Simulation summary

formula; space group; case; measured; functional; remark; highest optical phonon frequency at Γ [cm⁻¹]
trigonal Te; -; -; highest zone-centre phonon = 141 cm⁻¹ (Raman at room temperature); MS2; without LO-TO splitting; 133
BaYSiH; P6̄m2, No. 187; -; -; DFT (PBEsol); without LO-TO splitting; 792
CuO; P42/mmc; +0.5% biaxial strain in the (001) plane; unstrained CuO (monoclinic tenorite, C2/c): highest zone-centre phonon = 633.5 cm⁻¹ (powder, in situ Raman); DFT-LDA; without LO-TO splitting; 566
CoMo; Pm-3m; -; -; DFT (PBEsol); without LO-TO splitting; 147